Calculated properties

| compound | space group | case | functional | remark | result | experiment |
|---|---|---|---|---|---|---|
| S2Se2SnTi | P3m1, #156 | - | DFT (r2SCAN) | - | calculated widest gap near the Fermi level 0.384 eV; calculated gap between filled and empty levels 0.384 eV | - |
| Ba2CLi2S | P-6m2, #187 | neutral S-site vacancy, 24-atom simulation cell | HSE06@PBE | - | calculated widest gap near the Fermi level 0.656 eV; calculated gap between filled and empty levels 0.656 eV | - |
| CuPt-ordered In0.5Ga0.5As | - | (11-20) facet, 6.2 Å thick film | SCAN | - | electron affinity 4.7 eV | - |
| ZrTaCN | R3m | (11-20) surface, 9.6 Å film | DFT-PBE | - | calculated band gap 0.0 eV | - |
| NiSi3TiZr | Amm2, #38 | (010) facet, 7.4 Å thick film | DFT (r2SCAN) | - | work function 4.4 eV | - |
| BrKO3 | - | slab model of the (11-20) surface, around 12 Å in thickness | DFT (r2SCAN) | - | ionization energy 6.8 eV | - |
| Al3In2N6Sc | P31m, #157 | - | B3LYP | - | calculated band gap 3.8 eV | - |
| Hf5N8Si | F-43m, #216 | - | DFT-PBEsol | - | lattice constant a 8.799 Å | - |
| γ-GaSe | R3m | sheet, 2 layers | PET-OMAD-S+D3(BJ) (machine-learned potential) | - | cleavage energy 0.5 J/m² | - |
| AlCu3In2O6 | C2/m, #12 | - | MACE-MPA-0+D3(BJ) (machine-learned potential) | - | volume 13 Å³ per atom | - |
| Na2O4S-III | - | neutral Na-site vacancy (4-fold site), 28-atom simulation cell | DFT-PBEsol | - | net spin moment of the cell 0.976 μB; largest spin moment on one atom 0.075 μB | - |
| corundum-type In2O3 | - | - | DFT-PBEsol | - | volume 13 Å³ per atom | volume = 12.61 Å³/atom (diffraction) |
| WGeSi | I4mm | (100) surface, 4.9 Å film | DFT-PBE | - | mean distance to the nearest neighbour 2.525 Å; distance between the film's outermost nuclei 3.634 Å; shortest distance between two atoms 2.421 Å | - |
| MgS3Te3Zn5 | Pm, #6 | Cu substitutional on Zn (site 2 of 5), 1 of 10 replaced | r2SCAN+rVV10 | doubtful: the moment doesn't fit the electron count, so bands are partly filled on this k-mesh | net spin moment of the cell 0.556 μB; largest spin moment on one atom 0.120 μB | - |
| A15 GaNb3 | - | Pb substitutional on Ga, 1 of 8 replaced | PET-OMat-S (machine-learned potential) | - | substitution energy 1.1 eV | - |
| ordered W0.5Mo0.5Se2 | P-6m2, #187 | Sb substitutional on W, 1 of 4 replaced | DFT-PBE | doubtful: it includes the strain energy of another functional's geometry | substitution energy 4.4 eV | - |
| SnGeSi | P3m1 | - | DFT (LDA) | - | density of states within about 0.4 eV of the Fermi level 0.101 states/eV per atom | - |
| O5Ta2 | Cmmm, #65 | (010) facet, 19.5 Å thick film | BLYP | - | ionization energy 5.1 eV | - |
| AuPdSn8 | C222, #21 | - | DFT-PBEsol | without LO-TO splitting | highest zone-center phonon 160 cm⁻¹ | - |
| CHf | P63mc, #186 | (11-20) facet, 9.4 Å thick film | DFT (r2SCAN) | - | work function 3.1 eV | CHf (Fm-3m): work function = 3.4 eV |
| F4NaY | - | slab model of the (11-20) surface, ≈8-Å-thick layer, film plane {110} in the underlying cubic frame | DFT-PBEsol | - | ionization energy 7.4 eV | - |
| monoclinic HfO2 | - | (010) facet, 7.8 Å thick film | DFT-PBEsol | - | mean distance to the nearest neighbour 2.008 Å; distance between the film's outermost nuclei 6.748 Å; shortest distance between two atoms 1.913 Å | - |
| AlGaO6Zn3 | Pm, #6 | - | SevenNet-l3i5 (machine-learned potential) | - | shear modulus (Hill average) 48.42 GPa; Young's modulus (Hill average) 132.0 GPa; highest zone-centre vibration of the computed cell 716.0 cm⁻¹; energy of mixing from Zn3Ga2O6 and Zn3Al2O6 in the R3m structure 1.329 meV/atom | - |
| Ge2Si2TaW | - | slab model of the (100) surface, thickness t ≈ 8 Å (ordered-cell indices), Zr substitution at the outermost Ge sites | RPBE | doubtful | density of states within about 0.2 eV of the Fermi level 0.605 states/eV per atom | - |